Computed values

At the r2SCAN meta-GGA level, ZnSnMgSe3 [P3m1] (remark: doubtful: so small a gap may close between the k-points) shows a calculated Eg of 0.02 eV.
According to r2SCAN meta-GGA, Al5RhNi4 [P4/mmm] has a ρ_calc of 6.515 g cm⁻³, a mean nearest-neighbour distance of 2.492 Å, a unit cell dimension a of 2.891 Å, a unit cell dimension c of 14.41 Å and a mean bond length between the Rh site and its 12 nearest neighbours of 2.673 Å.
According to SCAN, Sn2Ni2Pd7Sb [P-3m1] (pressure: 12 GPa) has a density of states N(E) averaged over approximately EF ± 0.4 eV of 0.465 states/eV per atom.
According to HISS, L12 Pd3Fe (remark: doubtful: the run may have ended in a false, metastable or unconverged electronic or spin state) has an atomic volume of 14.5 Å³ per atom.
Experimentally, Co3W (P63/mmc) has a volume of 11.69 Å³/atom (diffraction). At the HSE06 hybrid DFT level, χ-Co3W (remark: doubtful) shows an atomic volume of 11.5 Å³ per atom.
At the PET-OMat-S (machine-learned potential) level, Ta2Co3Cu [R-3m] shows a bulk modulus B0 of 210 GPa.
According to r2SCAN meta-GGA, Y12AlSn3 [P4/mmm] (+1.12% shear strain between [110] and [001]) has a mean nearest-neighbour distance of 3.387 Å, a shortest Y–X distance (X in the first shell) of 3.360 Å and a maximum first-shell bond length around yttrium of 3.445 Å.
Experiment gives FePt (P4/mmm) a volume of 13.70 Å³/atom (diffraction). According to SevenNet-l3i5 (machine-learned potential), iron platinum [R-3m] has an atomic volume of 14.3 Å³ per atom.
According to DFT (PBEsol), Sn2LaKO6 [I-42m] ((001) plane strained biaxially by -2%) has a me* of 0.33 m0.
According to DFT-LDA, InSbS2 [R3m] ((0001) plane strained biaxially by -0.75%) has a calculated Eg of 0.41 eV.
According to MACE-MPA-0 (machine-learned potential), ordered HfPtZn0.75Cd0.25 [P-1] ((010) plane strained biaxially by +2.4%) has a ΔE vs. the undeformed cell of 15.45 meV atom⁻¹ and a half-trace of the in-plane stress tensor (compression negative) of 5.648 GPa.
According to DFT (PBEsol), HgZn5SiO8 [Immm] has a reflectivity at 589 nm of 18.38 %, a n(589 nm) of 2.497, an extinction coefficient κ (λ = 589 nm) of 0.086, a n(193 nm) of 2.181 and an extinction coefficient κ (λ = 193 nm) of 0.905.
According to TPSS, Co5RuWNb [Pmm2] (remark: doubtful: the average over energy may be far from the value at the Fermi level itself, and can even change the other way) has a density of states N(E) averaged over approximately EF ± 0.2 eV of 0.822 states/eV per atom.
At the HSE06+D3(BJ) level, C12H8AuN5O3 [C2] ((001) plane strained biaxially by -0.75%) shows a calculated Eg of 2.40 eV.
At the TASK level, Ti4S5Se2Te [P3m1] shows a density of states N(E) averaged over approximately EF ± 0.4 eV of 0.433 states/eV per atom.
According to rev-vdW-DF2, AuCu3-type Pt3Y has a density of states N(E) averaged over approximately EF ± 0.2 eV of 0.744 states/eV per atom and a mean magnitude of the group velocity on the Fermi surface of 3.936 10⁵ m/s.